Simulation summary

1. Ni₂TiSn (Fm3̄m): optB86b-vdW average volume per atom 14.0 A^3/atom; vs lab value: volume = 14.11 Å³/atom (diffraction)
2. rock-salt calcium selenide, geometry from r2SCAN plus rVV10 nonlocal correlation: G₀W₀@PBE computed minimum direct band gap 4.74 eV; vs lab value: smallest direct gap = 4.9 eV (NaCl structure, 2 K, at X)
3. dolerophanite (copper oxysulfate): r²SCAN0 net spin moment 0.25 Bohr magnetons per atom; vs lab value: CuS0.5O2.5 (alloy, C2/m): saturation moment per atom = 0.0575 μB (along b, 1.5 K, neutron diffraction)
4. dwornikite (NiSO₄·H₂O): r²SCAN+rVV10 computed minimum direct band gap 3.30 eV
5. TaPt₃ (P2₁/m): revTPSS formation energy -0.73 eV per atom
6. C15 NbCo2 (Fd-3m): PBEsol a 6.645 Å; vs lab value: a = 6.755 Å (MgCu2 type)
7. Zn2In2S5 (R3m): vdW-DF3-opt2 computed minimum direct band gap 0.06 eV; vs lab value: band gap = 2.62 eV (IIIa, 300 K, direct, E perpendicular to c, reflection)
8. antifluorite diberyllium boride: optB86b-vdW average volume per atom 8.0 A^3/atom; vs lab value: volume = 8.49 Å³/atom (diffraction)